First-principles data

Hf2Mo4CN5 (C2), neutral N vacancy (site 2 of 3), supercell size: 36 atoms, reference: pure elements / r2SCAN+SOC (remark: doubtful: it includes the strain energy of another functional's geometry) / defect formation energy: 2.8 eV
(10-10) intermetallic ScAl2 surface (P63/mmc), 9.2 Å slab / GGA-PBEsol / calculated band gap: 0.0 eV; vs experimental value: bulk ScAl2 (C15 (Cu2Mg type), Fd-3m): band gap = 0 eV (a metal, no gap)
hexagonal WSi2, W-site Pt, site fraction 1/9 / r²SCAN / lattice constant a: 4.600 Å / lattice constant c: 6.615 Å / mean distance from the doped site to its 10 nearest neighbours: 2.648 Å / change in volume per atom: 1.528 %
Hf3Fe2In (P4/mmm) / vdW-DF-cx (remark: doubtful: it includes the strain energy of another functional's geometry) / energy of formation: -0.3 eV/atom
(100) Ge2C surface (I-4m2), 7.0 Å slab / optPBE-vdW / work function: 4.7 eV
BiSb5Se6Te3 (Cm) / MACE-MPA-0+D3(BJ) (machine-learned potential) (remark: without LO-TO splitting) / top optical phonon: 197 cm-1
Fe2Al (P-3m1) / LDA / density of states within about 0.2 eV of the Fermi level: 0.697 states/eV per atom / mean Fermi velocity: 3.804 10⁵ m/s / spin polarisation near the Fermi level: -2.34 % / shear modulus (Hill average): 85.61 GPa / Young's modulus (Hill average): 222.7 GPa / elastic constant C11: 350.6 GPa
intermetallic LaPtGa3 (I4mm) / r²SCAN / lattice constant a: 4.369 Å / lattice constant c: 10.51 Å / density: 8.992 g/cm³ / mean distance to the nearest neighbour: 2.636 Å / shortest distance between two atoms: 2.464 Å
Nb3Al2 (P4/mbm) / HSE12s / calculated band gap: 0.0 eV
barium silver hafnium selenide BaAg2HfSe4 (I222), (001) facet, 8.5 Å slab / r²SCAN / surface energy: 0.2 J/m2
strontium tantalum oxide SrTa4O11 (P6322), Ta-site Sb (site 1 of 2), site fraction 1/8 / optPBE-vdW / substitution energy: 5.6 eV
YCo2BGe, (100) film, ≈7-Å-thick layer, indices in the ordered crystal's lattice basis / GGA-PBEsol / density of states within about 0.2 eV of the Fermi level: 0.511 states/eV per atom
Ta8VCrC8 (P4/m) / GGA-PBEsol / energy of formation: -0.6 eV/atom
lanthanum aluminum tin silicide LaAl2SnSi (Cmcm) / HSE12s+SOC (remark: doubtful: the cell and its end members may not have kept one structure) / energy of mixing from LaAl2Si2 and LaAl2Sn2 in the I4/mmm structure: 32.51 meV/atom
scandium bismuth sulfide ScBi3S6 (P21/m), (001) facet, 11.0 Å slab / HSEsol+SOC / ionization energy: 5.2 eV
intermetallic Pd7In, (100) film, about 8 Å thick, with magnesium in place of the outermost indium / HISS / calculated band gap: 0.0 eV
barium yttrium platinum phosphide BaYPt2P2 (P-3m1), (11-20) facet, 8.2 Å slab / HSE12s / work function: 3.8 eV
(11-20) intermetallic CoAgCu5 surface (R3m), 6.5 Å slab / LDA / work function: 4.5 eV
vanadium aluminum germanide V8AlGe2 (C2/m), (001) facet, 5.6 Å slab / r²SCAN (remark: doubtful: a missing or small moment may come from starting with too little spin, or none) / work function: 3.7 eV
Sn8Ge2S9Se (P1), neutral Ge-on-S antisite (site 7 of 9), supercell size: 40 atoms, reference: pure elements / r²SCAN (remark: doubtful: it includes the strain energy of another functional's geometry) / defect formation energy: 1.7 eV
(100) La5SiTe4 surface (I4/m), 10.0 Å slab / r²SCAN / surface energy: 0.8 J/m2
intermetallic YNi3Cu2 (P6/mmm), Ni-site Mn, site fraction 1/18 / GGA-PBEsol / lattice constant a: 4.892 Å / lattice constant c: 3.924 Å / mean distance from the doped site to its 8 nearest neighbours: 2.433 Å / change in volume per atom: 0.704 %
cerium lutetium gallium oxide CeLuGa2O6 (R32) / GGA-PBEsol (remark: doubtful: the cell and its end members may not have kept one structure) / energy of mixing from CeGaO3 and LuGaO3 in the R-3c structure: 11.63 meV/atom
Sc4STe5 (C2/m), (100) surface, 8.4 Å film / r²SCAN / density of states within about 0.2 eV of the Fermi level: 0.205 states/eV per atom
Mo3Ir (Pm-3n), Hf substituting for Mo, 1 in 24 / PET-OMat-S (machine-learned potential) / substitution energy: -0.5 eV
scandium thallium bismuth selenide ScTl2BiSe4 (P2/m), neutral Tl-on-Bi antisite, supercell size: 32 atoms, reference: pure elements / HSE (remark: doubtful: it includes the strain energy of another functional's geometry) / defect formation energy: 0.9 eV
lutetium cobalt germanide LuCo2Ge2 (I4/mmm), Lu-site Ta, site fraction 1/5 / r²SCAN / lattice constant a: 3.836 Å / lattice constant c: 9.976 Å / mean distance from the doped site to its 16 nearest neighbours: 3.050 Å / change in volume per atom: -2.286 %
BaMgAsF, (100) film, film thickness ~11 Å, plane indexed on the ordered lattice, Bi replacing the outermost As atoms / HISS / electron affinity: 2.6 eV
Nb3W (R-3m), (0001) surface, 3.7 Å film / HSE (remark: doubtful: it includes the strain energy of another functional's geometry) / surface energy: 2.8 J/m2
PbHfO3 (P21/m), (010) surface, 8.6 Å film / HSEsol / calculated band gap: 4.0 eV; vs experimental value: bulk PbHfO3 (perovskite, Pbam): band gap = 3.4 eV (optical measurement)
Ag4Au4Ga2Sb (C2/m) / GGA-PBEsol / volume: 17 Å³/atom
Hf2Pt3S7Se3 (Cm), sheet, layer number N = 1 / r2SCAN+rVV10 / hole mass (harmonic mean over directions): 0.255 m_e